{"compound": "LiZnP", "space_group": "F-43m", "method": "r2SCAN meta-GGA", "net moment [μB/atom]": 0.00}
{"compound": "Al2KPS6", "space_group": "I4cm, No. 108", "method": "r2SCAN meta-GGA", "shear modulus [GPa]": 10, "Young's modulus [GPa]": 23}
{"compound": "BrLiNe", "space_group": "P63mc, No. 186", "method": "r2SCAN+D4", "density [g/cm³]": 2.84, "energy above competing phases [meV/atom]": 112}
{"compound": "ruthenium(IV) oxide", "space_group": "P42/mnm, No. 136", "method": "r2SCAN+rVV10", "volume [Å³/atom]": 10.4, "measured": "volume 10.45 Å³/atom (diffraction)"}
{"compound": "HKO6P2", "space_group": "P1, No. 1", "method": "DD-r2SCANH", "calculated band gap [eV]": 10.50}
{"compound": "KZnBi", "space_group": "P4/nmm", "method": "r2SCAN+rVV10", "density [g/cm³]": 5.79, "energy above competing phases [meV/atom]": 19, "cohesive energy [eV/atom]": 2.06, "states at Fermi level [per eV per atom]": 0.153}
{"compound": "indium oxyhydroxide", "space_group": "P213, No. 198", "method": "r2SCAN meta-GGA", "energy of formation [eV/atom]": -1.54}
{"compound": "AlK5Te4", "space_group": "Pmmn, No. 59", "method": "r2SCAN+rVV10", "calculated least direct gap [eV]": 2.24}
{"compound": "LiSe2Sm", "space_group": "R-3m, No. 166", "method": "GGA-PBE", "remark": "4f levels left out", "calculated least direct gap [eV]": 2.40}
{"compound": "F6NiZn", "space_group": "R-3, No. 148", "method": "HSE06 hybrid DFT", "calculated band gap [eV]": 3.70}
{"compound": "F6NaRb2Rh", "space_group": "Fm-3m, No. 225", "method": "GGA-PBE", "bulk modulus [GPa]": 39}
{"compound": "Ba2MnO6Rh", "space_group": "C2/m, No. 12", "method": "r2SCAN+U", "energy of formation [eV/atom]": -2.21}
{"compound": "Cr3O8", "space_group": "P-1, No. 2", "system": "element: Cr", "method": "r2SCAN+U", "field gradient Vzz at Cr [10²¹ V/m²]": -5.90, "asymmetry η of the gradient at Cr": 0.32, "quadrupole coupling of ⁵³Cr [MHz]": 21.41, "quadrupole resonance frequency of ⁵³Cr [MHz]": 10.89}
{"compound": "Cs3F6Mo", "space_group": "P21/c, No. 14", "method": "GGA-PBE", "volume [Å³/atom]": 23.3}
{"compound": "As2CoZr6", "space_group": "P-62m, No. 189", "method": "r2SCAN meta-GGA", "energy of formation [eV/atom]": -0.78}
{"compound": "BSTi2", "space_group": "P63/mmc, No. 194", "method": "GGA-PBE", "bulk modulus [GPa]": 154}
{"compound": "As2KO8Sb", "space_group": "P-3, No. 147", "method": "r2SCAN meta-GGA", "net moment [μB/atom]": 0.00}
{"compound": "O4SbY", "space_group": "P2/c, No. 13", "method": "r2SCAN meta-GGA", "density [g/cm³]": 6.02, "energy above competing phases [meV/atom]": 26, "cohesive energy [eV/atom]": 5.61}
{"compound": "Rb2HfF6", "space_group": "Fm-3m", "method": "r2SCAN+U", "density [g/cm³]": 4.52, "energy above competing phases [meV/atom]": 51}
{"compound": "Co3HfNi2", "space_group": "P6/mmm, No. 191", "method": "GGA-PBE", "largest atomic moment [μB]": 1.45, "magnetisation [T]": 0.66, "size of the spin polarisation at Fermi level [%]": 55, "lead of parallel spins over the best other order [meV per magnetic atom]": 23}
{"compound": "AlOs2Sc3", "space_group": "P4/mmm, No. 123", "method": "r2SCAN meta-GGA", "shear modulus [GPa]": 71, "Young's modulus [GPa]": 181}
{"compound": "HfNiGa", "space_group": "P-6m2", "method": "GGA-PBE", "net moment [μB/atom]": 0.00}
{"compound": "GeHf2Ir", "space_group": "Amm2, No. 38", "method": "GGA-PBE", "density [g/cm³]": 13.81, "energy above competing phases [meV/atom]": 21, "cohesive energy [eV/atom]": 6.77, "states at Fermi level [per eV per atom]": 0.45}
{"compound": "B2BeSe4", "space_group": "I-4, No. 82", "method": "r2SCAN meta-GGA", "bulk modulus [GPa]": 79}
{"compound": "Bi2I5Li11", "space_group": "R3m, No. 160", "method": "r2SCAN meta-GGA", "energy of formation [eV/atom]": -1.02}
{"compound": "MgPt2Sc", "space_group": "I4/mmm, No. 139", "method": "r2SCAN meta-GGA", "density [g/cm³]": 11.50, "energy above competing phases [meV/atom]": 7, "cohesive energy [eV/atom]": 5.41, "states at Fermi level [per eV per atom]": 0.39}
{"compound": "BaCrS2", "space_group": "P4/nmm", "method": "HSE06 hybrid DFT", "calculated least direct gap [eV]": 1.10}
{"compound": "Cu5NaS3", "space_group": "P6322, No. 182", "method": "GGA-PBE", "volume [Å³/atom]": 16.7}
{"compound": "CoF6Na2", "space_group": "P42/mnm, No. 136", "method": "PBE+U", "volume [Å³/atom]": 13.7}
{"compound": "Rb2ZnSiTe4", "space_group": "I-42m", "method": "HSE06 hybrid DFT", "calculated least direct gap [eV]": 2.07}
{"compound": "D022 NbPd3", "space_group": "I4/mmm, No. 139", "method": "r2SCAN meta-GGA", "density [g/cm³]": 11.21, "cohesive energy [eV/atom]": 5.12, "states at Fermi level [per eV per atom]": 0.46}
{"compound": "antifluorite magnesium stannide", "space_group": "Fm-3m, No. 225", "method": "GGA-PBE", "energy of formation [eV/atom]": -0.19, "measured": "formation enthalpy -76.57 kJ/mol, or -0.2645 eV/atom"}